Calculated properties

| Formula | Symmetry | System | measured | Method | Remark | Result |
|---|---|---|---|---|---|---|
| MnCu2GeS4 | I-42m, tetragonal | (001)-plane biaxial strain: -1% | - | SevenNet-0 (machine-learned potential) | - | average volume per atom 19.2 Å³ per atom |
| In2Al2BaO7 | P6_3/m, hexagonal | at p = 4.5 GPa | - | DFT-HSE06 | - | elastic constant C33 283.1 GPa; elastic constant C44 62.82 GPa; Poisson's ratio (Voigt–Reuss–Hill average) 0.319; v_L (polycrystal) 6.722 km s⁻¹; shear sound speed (polycrystalline) 3.470 km s⁻¹; θ_D from elastic constants 485.4 K |
| NiPtFeCo | P4mm, tetragonal | - | - | DFT-PBEsol | - | calculated bandgap 0.00 eV |
| AlIrO4 | I4_1md, tetragonal | +2% [110] uniaxial strain | - | DFT-PBEsol | - | calculated bandgap 0.00 eV |
| Nb3B2 | P4/mbm, tetragonal | (001)-plane biaxial strain: +2.4% | - | DFT-r2SCAN | - | mean density of states in a window of roughly ±0.2 eV centred on E_F 0.262 states/eV per atom; total energy per atom referenced to zero strain 23.59 meV per atom; mean biaxial stress (tension positive) 12.19 GPa |
| Hg3CdS4 | P-43m | - | - | DFT-r2SCAN | - | absorption edge at α = 10 μm⁻¹ 1.962 eV; power reflection coefficient at 589 nm 24.60 %; refractive index at 589 nm 2.850; Im(ñ) at 589 nm 0.545; refractive index at 193 nm 2.051; Im(ñ) at 193 nm 1.626 |
| C5H10N2O7P2 | P-1, triclinic | - | - | TASK | - | calculated smallest direct gap 5.501 eV |
| silica | P2_12_12_1, orthorhombic | +1% biaxial strain parallel to (001), zero out-of-plane strain | unstrained SiO2 (phase not stated): band gap 9.0 eV (300 K) | DFT-r2SCAN | - | calculated bandgap 6.18 eV |
| Ru6Co | R-3m, rhombohedral | - | - | vdW-DF2 | - | net magnetization 0.12 μ_B/atom |
| YLaSi2O7 | C2/c, monoclinic | C2 chemical order, 33% hetero-pairs | - | HSE06+BSE | - | real part of the complex refractive index at 589 nm with excitonic effects 1.817 |
| Hf2Mn2CSi2 | I4/mmm, tetragonal | ferromagnetic order | - | HISS | - | net magnetization 0.51 μ_B/atom |
| LiPt3Sr2Sb4 | P-4m2, tetragonal | - | - | DFT (LDA) | doubtful: it includes the strain energy of another functional's geometry | ΔE_f -0.81 eV/atom |
| In4CoMn3 | P4/mmm, tetragonal | - | - | DFT-r2SCAN | - | net magnetization 1.50 μ_B/atom |
| FeRbCl3 | Pm-3m, cubic | -1.5% [001] uniaxial strain | unstrained FeRbCl3 (P63/mmc): ordered moment 2 μB (for Fe, 1.6 K, neutron powder diffraction) | DFT-r2SCAN | - | maximum local spin moment 3.517 Bohr magnetons |
| In2CaSb | P4/mmm, tetragonal | at p = 3 GPa | - | DFT-r2SCAN | - | average volume per atom 25.3 Å³ per atom |
| Al2B3P4As | R3m, rhombohedral | -3% biaxial strain parallel to (0001), zero out-of-plane strain | - | SCAN | doubtful: the gap is so narrow that the bands may be crossed or inverted | calculated smallest direct gap 1.729 eV |
| NbTa5 | P-3m1, trigonal | +1.5% [0001] uniaxial strain | - | DFT-HSE06 | - | calculated bandgap 0.00 eV |
| Co2RuNi2Al5 | P4mm | -4.5% uniaxial strain along [001], other dimensions held | - | DFT-PBEsol | doubtful | total energy per atom referenced to zero strain 28.19 meV per atom |
| C16H16N2S4 | P-1 | - | - | rVV10 | doubtful | effective mass of electrons 4.74 mₑ |
| Ga2SeSTe | Cc, monoclinic | +1.5% shear, axes [010] and [001] | - | DFT-r2SCAN | - | median optical excitation energy 5.382 eV; total energy per atom referenced to zero strain 0.461 meV per atom; tangential stress 0.355 GPa |
| Hg4PbS5 | I-4m2, tetragonal | - | - | DFT-HSE06 | - | average volume per atom 27.8 Å³ per atom |
| Ni | Fm-3m | - | ordered moment 0.6 μB (fcc, for Ni, 0 K, neutron diffraction) | OFR2 | - | mean density of states in a window of roughly ±0.2 eV centred on E_F 1.478 states/eV per atom; Fermi velocity averaged over the Fermi surface 3.040 10⁵ m/s; spin polarization around the Fermi energy -78.31 %; maximum local spin moment 0.678 Bohr magnetons |
| Ni2VZrGe4 | P4mm, tetragonal | - | - | BEEF-vdW | - | net magnetization 0.14 μ_B/atom |
| AgCo7Ta4 | R-3m, rhombohedral | - | - | DFT-r2SCAN | - | mean density of states in a window of roughly ±0.4 eV centred on E_F 1.059 states/eV per atom; spin polarization around the Fermi energy -2.11 %; maximum local spin moment 1.633 Bohr magnetons |
| C18H8N4O2 | P2_1/c, monoclinic | at p = 1 GPa | C18H8N4O2 (P21/c) at ambient pressure: volume 10.16 Å³/atom (296 K, diffraction) | MACE-MPA-0+D3(BJ) (machine-learned potential) | doubtful: it relaxed to a cell whose proportions differ from the given one's by over 8% | average volume per atom 9.5 Å³ per atom |
| Cr4BC | I422, tetragonal | (001)-plane biaxial strain: +0.8% | - | DFT-r2SCAN | - | mean density of states in a window of roughly ±0.2 eV centred on E_F 0.779 states/eV per atom; total energy per atom referenced to zero strain 2.063 meV per atom; mean biaxial stress (tension positive) 4.546 GPa |
| SrCa2CuSi2O8 | P-3m1 | - | - | MACE-MPA-0 (machine-learned potential) | without LO-TO splitting | highest Γ-point phonon frequency 986 cm⁻¹ |
| Bi2NiNb6 | P-62m, hexagonal | - | - | DFT-r2SCAN | - | ρ 9.983 g/cm3; average distance from each atom to its closest neighbor 2.677 Å; cell parameter a 7.530 Å; c-axis length 3.503 Å; average distance from the Nb site to its first coordination shell 2.582 Å |
| Ti2CuAl | P21/m | -1.2% uniaxial strain along [100] | - | DFT-r2SCAN | - | cell parameter a 5.589 Å; cell length b 2.881 Å; c-axis length 7.993 Å; ρ 5.114 g/cm3; average distance from each atom to its closest neighbor 2.624 Å; minimum distance from Cu to its nearest neighbors 2.504 Å |
| Sc2BiSbSe6 | Cm | - | - | PET-OMat-S+D3(BJ) (machine-learned potential) | - | ΔE_f -1.00 eV/atom |
| carbon disulfide | Pbcn, orthorhombic | - | - | HSE06+D3 | - | calculated bandgap 4.07 eV |
| molybdenum sesquisulfide | P2_1/m, monoclinic | - | volume 16.48 Å³/atom (diffraction) | PET-OMat-S (machine-learned potential) | - | average volume per atom 16.7 Å³ per atom |